Simulation summary

| compound | space group | expt. | theory | result |
|---|---|---|---|---|
| Th2N2Te | I4/mmm | - | optB86b-vdW | heat of formation -1.93 eV per atom |
| K₆Po₂Te | P6̄2m, No. 189 | - | r²SCAN+rVV10 | heat of formation -1.12 eV per atom |
| Janus SnSeS | P3m1, No. 156 | SnSeS (alloy, P-3m1): band gap 1.59 eV (nanostructure, diffuse reflectance) | DFT-HSE06 | calculated band gap 1.62 eV |
| perovskite LuGaO₃ | - | LuGaO3 (phase not stated): density 8.8 g/cm³ | DFT (LDA) | crystallographic density Dx 9.43 g/cm^3 |
| ThNi₂As₂ | P4/nmm, No. 129 | - | the learned potential PET-OMATPES, at its own relaxed structure and not DFT's | V0 (MLIP-relaxed structure) 16.61 Å³/atom; MLIP formation energy (MLIP-relaxed structures) -0.891 eV per atom; energy relative to competing phases from a machine-learning potential at its own optimized geometries 13 meV atom⁻¹ |
| anti-Ruddlesden-Popper Ca4Sb2O | I4/mmm | - | perturbation theory for the dielectric response (r²SCAN) | ε∞ (polaron model input) 7.71 |
| Zr(IO₃)₄ | P4/n, No. 85 | - | r²SCAN+rVV10 | calculated band gap 3.73 eV |
| Ti₆RhSb | Pm3̄, No. 200 | - | DFT-PBE | total magnetic moment per atom 0.00 μ_B/atom |